Computed values

According to HSE06+D3(BJ), C5H11NO2 [P21/c] (at 6 GPa) (remark: doubtful) has a hole eff. mass (directional harmonic avg.) of 3.156 mₑ.
According to r²SCAN, Hf₃TiC₃N [Amm2, No. 38] has a computed electronic band gap of 0.00 eV.
At the r²SCAN level, AsSO [I4/mmm, No. 139] shows a calculated density of 4.551 g/cm^3, a mean nearest-neighbor separation of 2.095 Å, a lattice parameter along the a axis of 3.597 Å, a cell length c of 13.87 Å and an As-site bond length averaged over the 4 nearest neighbours of 2.127 Å.
According to PET-MAD-S 1.6 (machine-learned potential), V₂ZrTaW₄Si₄ [Amm2, No. 38] has a G_VRH of 116.9 GPa, a modulus of elasticity (Hill average) of 295.6 GPa, a Poisson's ratio from the Hill-averaged bulk and shear moduli of 0.264, an isotropic aggregate V_P of 5.636 km s⁻¹, a polycrystalline transverse sound velocity of 3.190 km s⁻¹ and a θ_D from elastic constants of 431.0 K.
According to GGA-PBEsol, carborundum [P3m1, No. 156] (-2% biaxial strain in the (11-20) plane) has a strain along the (112̄0) plane normal of 0.763 %.
According to r²SCAN+D3(BJ), C6H4BrNO [P21/c] has a V/N of 11.8 Å³/atom. As measured, it has a volume of 12.52 Å³/atom (290 K, diffraction).
According to MS1, Bi4SSeTe4 [Cm] has a hole eff. mass (directional harmonic avg.) of 0.278 mₑ.
At the r²SCAN level, AgScTe₂ [I4̄2d, No. 122] shows a computed electronic band gap of 1.60 eV.
According to GGA-PBEsol, CaIrO3-type aluminum(III) oxide (at 6 GPa) has a hole eff. mass (directional harmonic avg.) of 1.049 mₑ.
According to HSE06, Si₂SO₃ [P1, No. 1] (P1 order with 42% unlike pairs) has a calculated density of 2.232 g/cm^3, a mean nearest-neighbor separation of 1.698 Å, a lattice parameter along the a axis of 4.903 Å, a b lattice parameter of 5.275 Å and a cell length c of 9.295 Å.
At the LDA level, magnesium gallium oxide [Pnma, No. 62] shows a computed min. direct gap of 3.080 eV.
According to LDA, YIrAl [P-62m] has a V/N of 18.3 Å³/atom.